First-principles data

Calculations on the (001) surface of Na4IrO4 (sodium iridium oxide) (space group I4/m) (9.5 Å thick) with DFT (r2SCAN) (remark: doubtful) yield a net magnetization of 0.33 μB/atom.
Calculations on the (110) surface of 3C-gallium phosphide (13.6 Å thick) with rSCAN yield a theoretical VBM–CBM gap of 1.26 eV. Experiment gives bulk GaP (zincblende, F-43m) a band gap of 2.25 eV (300 K).
Calculations on the (11-20) surface of InScO3 (indium scandium oxide) (space group P3m1) (11.8 Å thick) with DFT (r2SCAN) yield an electron affinity of 2.73 eV.
Calculations on the (100) surface of ZrO2 (space group P42/nmc) (9.0 Å film) with PW91 yield an electron affinity of 2.05 eV. When ZrO2 (phase not stated) is measured, the electron affinity is 2.4 eV.
Calculations on a 2D slab of Fe2AsI (space group P4mm) (thickness 1 layer) with PBE+D3(BJ) yield an average nearest-neighbor distance of 2.503 Å, a separation of the outermost nuclei along the surface normal of 3.698 Å and a cell length a of 3.584 Å.
Calculations on substitutional B (site 3 of 3) in open-framework silicon (Si24) (site fraction 1/36) with DFT (r2SCAN) (remark: doubtful) yield a theoretical width of the largest electronic gap close to E_F of 0.561 eV. Measurements on undoped Si (orthorhombic o-Si24 (CAS zeolite type), Cmcm) find a band gap of 1.3 eV (quasidirect, approximate).
Calculations on PbCdSeTe (space group R3m) with PET-OMAD-S (machine-learned potential) yield a K_0 of 50 GPa.
With PET-OMAD-S (machine-learned potential), we obtain for the (111) surface of L12 NiAu3 (space group Pm-3m) (11.5 Å thick) a surface energy σ of 1.16 J m-2.
Calculations on a slab cut parallel to the (001) plane of hafnia (~8 Å thick) with hybrid DFT (HSE06) yield an ionization potential (IP) of 8.32 eV.
With HSE06@PBE, we obtain for hexagonal cadmium telluride a theoretical direct gap E_g,dir of 1.499 eV. As measured, CdTe (P63mc) has a band gap of 1.47 eV (film, UV-Vis absorption).
With DFT-PBE, we obtain for a sheet of B4P3N (remark: doubtful: the cell and its end members may not have kept one structure) a ΔE_mix vs. isostructural 2D BN and 2D BP of 259.7 meV per atom.
Calculations on intermetallic Fe3CoPdNi (space group Cm) with EAM (force field) yield a K_0 of 146 GPa.